DFT results

rev-vdW-DF2 gives orthorhombic SnIn (Cmme, No. 67) (external pressure of 1.5 GPa) (remark: without LO-TO splitting) an ω_max(Γ) of 94 cm⁻¹.

GFN1-xTB (tight binding) predicts that 2H-carborundum (remark: without LO-TO splitting) has an ω_max(Γ) of 712 cm⁻¹. Experimentally, SiC (3-layer polytype, F-43m) has a highest zone-centre phonon of 795 cm⁻¹ (Raman).

rVV10 gives rock-salt hafnium(III) nitride (remark: without LO-TO splitting) an ω_max(Γ) of 475 cm⁻¹.

PBE+D3(BJ) predicts that hexagonal GaInSeTe (P-6m2, No. 187) ((0001) biaxial strain, ε∥ = +1%, ε⊥ = 0) (remark: doubtful: differences from other cells or methods may come from unequal k-meshes, smearings or other settings; without LO-TO splitting) has an ω_max(Γ) of 272 cm⁻¹.